Computed values

## B2 AgLi
PBE results
mean atomic volume: 16.1 Å3/atom
lab value: volume = 15.90 Å³/atom (diffraction)